- K4Mo14N21 (#174): r2SCAN meta-GGA cell volume per atom 12.4 Å3/atom
- Ca2BiCl (I41/amd): r2SCAN meta-GGA bulk modulus B 29 GPa
- HfTa2Co2CuInSn2(010) (#38): r2SCAN meta-GGA work function φ 4.20 eV
- CsRu4Si2As2 (#123): r2SCAN meta-GGA ΔHf -0.44 eV/atom
- Rb2CuVS4 (#70): r²SCAN+rVV10 density 3.32 g/cm³, decomposition energy (negative if stable) 12 meV atom⁻¹, cohesive energy 4.08 eV/atom
- SrBi2O6 (#162): r2SCAN meta-GGA cell volume per atom 16.0 Å3/atom [observed: volume = 15.77 Å³/atom (diffraction)]
- Ca4Tc5O20 (I41/a): r2SCAN meta-GGA density 4.10 g/cm³, decomposition energy (negative if stable) 20 meV atom⁻¹, cohesive energy 5.44 eV/atom, electronic density of states at the Fermi level N(EF) 0.23 per eV per atom
- Ca7Cu8NiO16 (#38): r²SCAN+U ΔHf -1.88 eV/atom
- NaAg3Th2O6 (#12), V(O)^0, O-rich: r2SCAN meta-GGA E_form 4.35 eV
- RbBaBiTeO6 (#216): r²SCAN+rVV10 ΔHf -1.89 eV/atom
- Cr3Mo2O12(100) (#60), slab: large: the study of adsorption in HSE06+D4 (starting from r²SCAN's structures) energy of adsorption of OH from the D4-corrected HSE06 hybrid functional 1.03 eV
- MoGa6Al7Sb6As7Se (#1): HSE06 hybrid DFT calculated Eg 0.49 eV
- LaAgBi10Ta4O28 (#1): r2SCAN meta-GGA density 8.99 g/cm³, decomposition energy (negative if stable) 29 meV atom⁻¹, cohesive energy 5.18 eV/atom
- SrNiP2O7 (#14): r²SCAN+U cell volume per atom 12.6 Å3/atom [observed: volume = 12.49 Å³/atom (diffraction)]
- Ag2BeSiO4 (#29): HSE06 hybrid DFT cell volume per atom 11.2 Å3/atom
- delafossite AgInO2(01-12) (#166): r2SCAN meta-GGA (remark: on (01−12), next to In and O) H2 dissociation barrier relative to the adsorbed molecule at the r2SCAN level 0.67 eV, r2SCAN H2(g) dissociative chemisorption barrier 0.58 eV, transition-state energy ETS for dissociative adsorption of H2 (r²SCAN) 0.58 eV
- RbY(CN2)2 (Pbcn): r2SCAN meta-GGA cell volume per atom 16.9 Å3/atom
- Ca7Mn8Si17O48(011) (#1): r²SCAN+U (remark: perhaps lowered by a distortion) surface energy γ 0.85 J m-2
- Ta6Au3N2 (#12): r2SCAN meta-GGA cell volume per atom 15.4 Å3/atom
- KZnBe3AsTe3 (#156): r2SCAN meta-GGA magnetic moment per atom 0.00 Bohr magnetons per atom
- GdNb2O6 (#2): HSE06 hybrid DFT calculated smallest direct band-gap energy Eg,dir 1.42 eV, calculated Eg (with SOC) 1.42 eV
- MgPdTe (#216): r²SCAN+rVV10 density 6.75 g/cm³, decomposition energy (negative if stable) 28 meV atom⁻¹, cohesive energy 3.66 eV/atom, electronic density of states at the Fermi level N(EF) 0.03 per eV per atom
- Na2ZnGeO4(010) (#7): r2SCAN meta-GGA ionization energy 5.66 eV
- LaHf2N3 (#194): r2SCAN meta-GGA ΔHf -1.82 eV/atom